Simulation summary

tetragonal gamma-LiAlO$_{2}$ | rev-vdW-DF2 | volume 10.6 Å³/atom; vs expt.: volume 10.52 Å³/atom (diffraction)
eta-carbide-type Ti$_{4}$Ni$_{2}$O | AM05 | volume 12.5 Å³/atom; vs expt.: volume 12.98 Å³/atom (diffraction)